Calculated properties

SevenNet-l3i5 (machine-learned potential) predicts that magnesium germanium arsenide in Pna21 (remark: without LO-TO splitting) has a highest Γ-point phonon frequency of 270 cm^-1. GW (G0W0@PBE) gives ordered Sc0.5Ga0.5N in P-4m2 a calculated VBM–CBM gap of 2.95 eV. EAM (force field) gives L11 PtPd in R-3m an average volume per atom of 14.7 Å³ per atom. r²SCAN+D3(BJ) predicts that HfPtS2Se2 in P3m1 (-1% uniaxial strain along [1-100]) has an average lateral strain of 0.268 %. DFT-PBE gives B4Co11Sm3 in P6/mmm a ΔH_f of -0.32 eV atom⁻¹. PET-OMat-S (machine-learned potential) predicts that FeMnNi2 in Pmmm (biaxially strained by +2% in the (001) plane) (remark: doubtful: it relaxed to a cell whose proportions differ from the given one's by over 8%) has a strain-induced change in total energy of 7.774 meV/atom and a mean in-plane stress (negative in compression) of 5.272 GPa. revTPSS predicts that PbMgSeTe in P3m1 (at 1.5 GPa) has a calculated VBM–CBM gap of 0.95 eV. DFT-PBE gives rubidium chloride in Pm-3m (biaxially strained by +3% in the (111) plane) a unit cell dimension a of 4.047 Å, a crystallographic density D_x of 3.036 g/cc, a ⟨d_NN⟩ of 3.374 Å, a smallest first-neighbour distance of chlorine of 3.374 Å, a longest Cl bond length in the first coordination shell of 3.547 Å and a (111) out-of-plane strain of -2.603 %. In the lab, unstrained RbCl (cubic, Fm-3m) shows a density of 2800 kg/m³ (298 K). r²SCAN+rVV10 predicts that MoO6Re in Imma (pressure: 4.5 GPa) has an electronic DOS in a window of about ±0.4 eV centered on the Fermi energy of 0.179 states/eV per atom. DFT-PBE gives InAl3As4 in P-43m a unit cell dimension a of 5.839 Å, a crystallographic density D_x of 4.132 g/cc, a ⟨d_NN⟩ of 2.512 Å, a smallest first-neighbour distance of indium of 2.637 Å and a longest In bond length in the first coordination shell of 2.637 Å. MACE-MPA-0 (machine-learned potential) gives S5SbTa in I4mm a ΔH_f of -0.11 eV atom⁻¹. PET-OMat-S (machine-learned potential) gives Pb3SeSi in P3m1 a G_Hill of 9.48 GPa, a Young's modulus (Voigt–Reuss–Hill average) of 25.40 GPa, an elastic stiffness coefficient c11 of 48.43 GPa, an elastic stiffness coefficient c12 of 25.36 GPa, an elastic stiffness coefficient c13 of 16.65 GPa and an elastic stiffness coefficient c33 of 31.59 GPa. HSE06@PBE gives cubic barium stannate (biaxially strained by +2% in the (111) plane) a calculated E_g (direct) of 2.548 eV. Measurements on unstrained BaSnO3 (cubic perovskite, Pm-3m) find a smallest direct gap of 3.1 eV (single crystal, optical transmission). PBE+U predicts that Cu2FeO2F in P-3m1 has a unit cell dimension a of 3.029 Å and a cell parameter along the c axis of 16.41 Å. DFT-PBE gives YInSi2O7 in C2 (-1% uniaxial strain along [001]) a directional harmonic mean hole mass ⟨1/m_h*⟩⁻¹ of 2.422 m0, a strain-induced change in total energy of 0.540 meV/atom and a stress along the uniaxial loading direction (positive for tension) of -1.212 GPa. HSE06@PBE gives ordered Sn0.125Si0.875C in P3m1 ([11-20] axis strained uniaxially by -3%) a calculated VBM–CBM gap of 1.04 eV.